DFT results

Sn2Si3C4Ge [R3m], at 1.5 GPa
functional: rev-vdW-DF2
a-axis length: 3.174 Å
c: 50.15 Å
ρ: 5.036 g/cm3
mean nearest-neighbour (NN) spacing: 2.018 Å
shortest Sn nearest-neighbour distance: 2.073 Å
longest Sn bond length in the first coordination shell: 2.269 Å

potassium hexabromoselenate(IV) (K₂SeBr₆) [Fm3̄m], at 3 GPa
functional: r2SCAN
a-axis length: 10.05 Å
ρ: 4.159 g/cm3
mean nearest-neighbour (NN) spacing: 2.766 Å
shortest Se nearest-neighbour distance: 2.541 Å
longest Se bond length in the first coordination shell: 2.541 Å
change in cell volume: -11.80 %
measured: K2SeBr6 (K2PtCl6 type, Fm-3m) at ambient pressure: a = 10.36 Å

CoAuAs2S2 [P21], +3% biaxial strain in the (010) plane
functional: PBE
a-axis length: 6.053 Å
unit-cell edge length b: 5.793 Å
c: 6.142 Å
ρ: 7.245 g/cm3
mean nearest-neighbour (NN) spacing: 2.373 Å
shortest As nearest-neighbour distance: 2.346 Å

Fe2CoPd [P4/mmm]
functional: PBE
a-axis length: 2.747 Å
c: 6.744 Å
ρ: 9.038 g/cm3
mean nearest-neighbour (NN) spacing: 2.518 Å
shortest Co nearest-neighbour distance: 2.460 Å
longest Co bond length in the first coordination shell: 2.747 Å

rhenium manganese indium carbide (Re₃Mn₃In₂C₂) [P4mm], +1% (110) biaxial strain
functional: PBEsol
remark: not the ground state
a-axis length: 4.037 Å
c: 8.074 Å
ρ: 12.33 g/cm3
mean nearest-neighbour (NN) spacing: 2.151 Å
shortest Mn nearest-neighbour distance: 1.902 Å
longest Mn bond length in the first coordination shell: 2.019 Å

paratellurite (tellurium(IV) oxide)
functional: PBEsol
a-axis length: 4.821 Å
c: 7.447 Å
ρ: 6.125 g/cm3
longest O bond length in the first coordination shell: 2.132 Å
measured: a = 4.809, c = 7.61 Å (powder X-ray diffraction), density = 5.99 g/cm³ (tetragonal, 298 K, X-ray density)

rubidium niobium chromium oxide (Rb₂Nb₄Cr₂O₁₃) [C2/m]
functional: PBE+U
a-axis length: 16.77 Å
unit-cell edge length b: 3.995 Å
c: 9.838 Å
lattice parameter β (conventional cell): 102.5 °

intermetallic TaNbCo₆ [P6̄m2], ε_[0001] = +2.4%, uniaxial
functional: PBEsol
a-axis length: 5.069 Å
c: 4.191 Å
ρ: 11.17 g/cm3
mean nearest-neighbour (NN) spacing: 2.440 Å
shortest Ta nearest-neighbour distance: 2.536 Å
longest Ta bond length in the first coordination shell: 2.599 Å

MgSn5O6 [P4mm]
functional: PBE+D3(BJ)
a-axis length: 3.864 Å
c: 13.94 Å
ρ: 5.698 g/cm3
mean nearest-neighbour (NN) spacing: 2.177 Å
shortest Sn nearest-neighbour distance: 2.227 Å
longest Sn bond length in the first coordination shell: 2.268 Å

Hf3Mo3C2N4 [P3m1], +0.75% biaxial strain in the (11-20) plane
functional: LDA
a-axis length: 2.982 Å
c: 17.07 Å
ρ: 11.48 g/cm3
mean nearest-neighbour (NN) spacing: 2.205 Å
shortest C nearest-neighbour distance: 2.170 Å
longest C bond length in the first coordination shell: 2.309 Å

intermetallic MnFe₂Pd₃Ni₆ [Pmm2], +2.4% (001) biaxial strain
functional: PBEsol
a-axis length: 3.696 Å
unit-cell edge length b: 3.713 Å
c: 10.61 Å
ρ: 9.561 g/cm3
mean nearest-neighbour (NN) spacing: 2.542 Å
shortest Mn nearest-neighbour distance: 2.578 Å

zinc thallium gallium oxide (ZnTlGaO₄) [R3m], ε_[112̄0] = +2%, uniaxial
functional: PBE
a-axis length: 3.426 Å
c: 26.13 Å
ρ: 7.467 g/cm3
mean nearest-neighbour (NN) spacing: 2.019 Å
shortest Zn nearest-neighbour distance: 2.004 Å
longest Zn bond length in the first coordination shell: 2.049 Å

Al₈Te₂Se₅S [Pm], ε_[100] = +1.5%, uniaxial
functional: PBE+D3(BJ)
a-axis length: 6.650 Å
unit-cell edge length b: 3.784 Å
c: 16.53 Å
ρ: 3.585 g/cm3
mean nearest-neighbour (NN) spacing: 2.466 Å
shortest Se nearest-neighbour distance: 2.448 Å

titanium niobium vanadium nitride (Ti₂NbVN₄) [C2/m]
functional: r2SCAN
a-axis length: 10.03 Å
unit-cell edge length b: 3.006 Å
c: 5.208 Å
ρ: 6.352 g/cm3
mean nearest-neighbour (NN) spacing: 2.071 Å
lattice parameter β (conventional cell): 100.0 °

HfTaC2 [P4/mmm]
functional: PBEsol
a-axis length: 3.198 Å
c: 4.501 Å
ρ: 13.83 g/cm3
mean nearest-neighbour (NN) spacing: 2.251 Å
measured: Ta0.5Hf0.5C (alloy, rock salt, Fm-3m): density = 13.6 g/cm³ (X-ray diffraction)

intermetallic Re₂FeCu [Pmm2], ε_[001] = -1.2%, uniaxial
functional: PBE
a-axis length: 2.686 Å
unit-cell edge length b: 4.288 Å
c: 4.626 Å
ρ: 15.33 g/cm3
mean nearest-neighbour (NN) spacing: 2.628 Å
shortest Cu nearest-neighbour distance: 2.637 Å